Formula  Space group  Case  measured  Method  Result
Sc5O2  C2/c  (1 1 2)-oriented surface  -  r²SCAN  surface energy 1.19 J/m²
YPd4As2  P42/mnm  (110) surface  -  r²SCAN  surface energy 1.23 J/m²
NbAu3  P4/mmm  (0 0 1)-oriented surface  -  r2SCAN+rVV10  work function 5.02 eV
As4Se3 (tetraarsenic triselenide)  Pnma  -  -  HSE06+D3  volume 25.7 Å³ per atom
AlGeO3  P-31m  -  -  r²SCAN  static permittivity 7.9
K3ScV2O8  P-3m1  -  -  r²SCAN  highest zone-centre line's slope with pressure 5.46 cm⁻¹ per GPa; highest zone-centre line's Grüneisen parameter 0.31; highest Raman-active line's slope with pressure 5.46 cm⁻¹ per GPa; least Grüneisen parameter of a zone-centre line above 50 cm⁻¹ -0.03; bulk modulus under hydrostatic pressure 55 GPa; highest vibration at Γ, without the longitudinal shift 969 cm⁻¹
FeCr2S4 (iron thiochromite)  C2/m  -  FeCr2S4 (Fd-3m): volume = 17.83 Å³/atom (diffraction)  r²SCAN  volume 16.9 Å³ per atom
BaSn3O4  R3m  (10-14) surface  -  r²SCAN  surface energy 0.22 J/m²